DFT results

* ordered Zr1.5Ti1.5C2 (space group #156): LDA (remark: doubtful: it includes the strain energy of another functional's geometry) formation enthalpy -0.8 eV/atom
* rock-salt ScN (space group #225): PBEsol formation enthalpy -2.1 eV/atom [experiment: formation enthalpy = -284.5 kJ/mol, or -1.474 eV/atom (single crystal, 298 K)]
* SnPb3Se2Te2 (space group Pm): PBEsol formation enthalpy -0.4 eV/atom
* TiPt3SSe7 (space group P3m1): PBE+D3(BJ) formation enthalpy -0.6 eV/atom
* Bi2FeScO6 (space group #146): r2SCAN (remark: doubtful: it includes the strain energy of another functional's geometry) formation enthalpy -2.0 eV/atom
* Ru2Ni (space group #194): PBE (remark: doubtful: it includes the strain energy of another functional's geometry) formation enthalpy 0.1 eV/atom
* HfTaN2 (space group #187): PET-OMAD-S (machine-learned potential) formation enthalpy -1.6 eV/atom
* MgMo4Al (space group #12): r2SCAN formation enthalpy 0.1 eV/atom
* GaC6 (space group #191): PBE formation enthalpy 0.1 eV/atom
* TaW3 (space group Cmmm): SevenNet-0 (machine-learned potential) formation enthalpy -0.1 eV/atom
* GaSb (space group #194): PET-OMat-S (machine-learned potential) formation enthalpy 0.1 eV/atom [experiment: GaSb (F-43m): formation enthalpy = -41.9 kJ/mol, or -0.217 eV per atom]
* MoMnO4 (space group #65): PBEsol formation enthalpy -1.9 eV/atom [experiment: MoMnO4 (C2/m): formation enthalpy = -1190 kJ/mol, or -2.06 eV/atom (298 K, thermochemical tables)]